Computed values

LiTaAs2 in #122 by hybrid DFT (HSE06) → calculated smallest direct gap 1.44 eV
Fr2CsYBr6 in #225 by r2SCAN+rVV10 → calculated smallest direct gap 4.54 eV
ordered KBr0.5Cl0.5 in #36 by HSEsol → calculated smallest direct gap 5.76 eV, calculated density 2.44 g cm⁻³, energy above the convex hull of competing phases 18 meV/atom
CoFe5O8 in #216 by r2SCAN+U → calculated smallest direct gap 1.60 eV
SrAlSiH in #164 by r2SCANh → calculated smallest direct gap 1.02 eV, calculated density 3.09 g cm⁻³
cesium titanium trichloride in #194 by r2SCAN+U+rVV10 → calculated smallest direct gap 1.85 eV
Ti2O3F in #38 by r2SCANh → calculated smallest direct gap 1.21 eV, calculated density 4.12 g cm⁻³; vs experimental value: Ti2O3F (rutile, P42/mnm): density = 4.26 g/cm³ (X-ray density, X-ray cell)
LuAu3Te3 in #167 by hybrid DFT (HSE06) → calculated smallest direct gap 0.37 eV
NaBa2InS4 in Ama2 by hybrid DFT (HSE06) → calculated smallest direct gap 3.53 eV
CsCuCd2Te3 in #17 by hybrid DFT (HSE06) → calculated smallest direct gap 2.38 eV
InHfTaO6 in #2 by DFT (PBE) → calculated smallest direct gap 3.31 eV
Ca2TiO4 in #227 by r2SCANh → calculated smallest direct gap 5.57 eV, calculated density 3.41 g cm⁻³, energy above the convex hull of competing phases 90 meV/atom
europium(II) sulfate in #121 by DFT (r2SCAN) → calculated smallest direct gap 1.50 eV
Ba2NiWO6 in Fm-3m by r2SCAN+U → calculated smallest direct gap 3.65 eV; vs experimental value: band gap = 3.2 eV (powder, UV-visible diffuse reflectance)
Zn7In11Ge7P25 in #1 by hybrid DFT (HSE06) → calculated smallest direct gap 1.76 eV
CoTeCl in #156 by r2SCAN+rVV10 → calculated smallest direct gap 1.17 eV
RbPd2Br5 in C2/c by hybrid DFT (HSE06) → calculated smallest direct gap 1.81 eV
Mn2TiVO6 in #1 by r2SCAN+U → calculated smallest direct gap 1.13 eV
Cs3YO3 in #12 by DFT (r2SCAN) → calculated smallest direct gap 2.79 eV
Lu8B18O27Cl24 in R3 by r2SCAN+rVV10 → calculated smallest direct gap 4.60 eV
K5Na7O6 in #1, NM calculation by DFT (r2SCAN) → calculated smallest direct gap 2.07 eV
LuBiO2Cl2 in #38 by hybrid DFT (HSE06) → calculated smallest direct gap 4.44 eV
praseodymium(III) oxide in #167 by hybrid DFT (HSE06) (remark: 4f levels left out) → calculated smallest direct gap 5.50 eV
C2N2S4 in #5 by hybrid DFT (HSE06) → calculated smallest direct gap 3.61 eV